Compound; Space group; Theory; Remark; Result; experimental value
CsBa7Ni9Ru3Zn4GeAs15; Pmm2; DFT (r2SCAN); -; "largest atomic moment 0.34 μB; magnetisation 0.01 T; size of the spin polarisation at Fermi level 3 %; lead of parallel spins over the best other order 7 meV per magnetic atom"; -
CsSc2Si2Te2; P-3m1; DFT (r2SCAN); -; theoretical band gap 0.0 eV; -
Mg3Si2Te6; P-31c, no. 163; hybrid DFT (HSE06); -; "theoretical least direct gap 2.01 eV; theoretical band gap with spin-orbit coupling 1.77 eV"; -
inverse spinel nickel aluminate(100) slab; Imma, no. 74; DFT (r2SCAN); -; surface energy 1.8 J/m²; -
Pt2Ni9Sb; P-3m1, no. 164; DFT (r2SCAN); -; "largest atomic moment 0.70 μB; magnetisation 0.49 T; size of the spin polarisation at Fermi level 64 %; lead of parallel spins over the best other order 34 meV per magnetic atom"; -
Zn9Ir2Ru(10-11) slab; P6_3/mmc, no. 194; DFT (r2SCAN); -; surface energy 1.3 J/m²; -
AlGa3O6; Pna2_1, no. 33; r2SCAN+rVV10; -; net moment 0.0 μB per atom; -
La2IrSi3; Fddd; r2SCAN+rVV10; -; net moment 0.0 μB per atom; -
Nb2NaO4; Pmmn, no. 59; DFT (r2SCAN); -; "shear modulus 44 GPa; Young's modulus 117 GPa"; -
NiFe3Zr2(0001) slab; R-3m, no. 166; DFT (r2SCAN); -; surface energy 2.4 J/m²; -
TaCa4O4(001) slab; P4/nmm, no. 129; DFT (r2SCAN); -; surface energy 0.7 J/m²; -
Ga4Cd2Y3Si2; P-3m1, no. 164; DFT (r2SCAN); -; net moment 0.0 μB per atom; -
CuBiO2; P2_1/m, no. 11; r2SCAN, over all directions; -; mean electron mass 0.45 electron masses; -
phenacite-type lithium tungstate; -; DFT (r2SCAN); -; "density 4.60 g/cm³; energy above competing phases -33 meV/atom; cohesive energy 5.63 eV/atom"; -
Al2Pt3Sr; P6/mmm, no. 191; DFT (r2SCAN); -; theoretical band gap 0.0 eV; -
CuSbSe; Pmn2_1, no. 31; DFT (r2SCAN); -; "density 6.84 g/cm³; energy above competing phases 59 meV/atom; states at Fermi level 0.33 per eV per atom"; -
AlZrTaO6; P321; DFT (r2SCAN); -; "shear modulus 107 GPa; Young's modulus 278 GPa"; -
Ga2Ru5Hf2; P-3m1, no. 164; DFT (r2SCAN); -; energy of formation -0.5 eV per atom; -
AlCaSr2O4F; P4/mbm, no. 127; an estimate of Ce³⁺'s light (PBEsol ΔSCF and a learned potential's force constants, scaled to measurement); -; estimated energy of Ce³⁺'s 5d-4f emission 2.94 eV; -
AlCu14Sc(010) slab; Pmm2, no. 25; DFT (r2SCAN); on the ScCu7 side of (010), N next to Sc, H to Cu and Sc; "barrier to splitting adsorbed NH3 in r2SCAN 1.10 eV; transition-state energy for splitting NH3 in r2SCAN -0.23 eV"; -
CoMn3V2; P4/mmm, no. 123; DFT (r2SCAN); -; net moment 0.9 μB per atom; -
9R-SiC; R3m; a calculation of effective masses (r2SCAN on HSE06's structure, without spin-orbit coupling); -; "density-of-states mass of the electrons 0.94 mₑ; density-of-states mass of the holes 2.17 mₑ; mean hole mass 1.09 mₑ; electrons' least distance to the next band, among the states near their edge 1.04 eV; electron mass in the lightest direction 0.33 mₑ; electron mass in the heaviest direction 0.50 mₑ"; "SiC (α, P63mc): electron mass 0.6 m_e (averaged effective mass); SiC (α, hexagonal, P63mc): hole mass 1 m_e"
LiCsB2C14; Pmmm, no. 47; DFT (LDA); -; volume 12 Å³ per atom; -
Ca2OSe; Pmmn, no. 59; DFT (r2SCAN); -; "shear modulus 39 GPa; Young's modulus 98 GPa"; -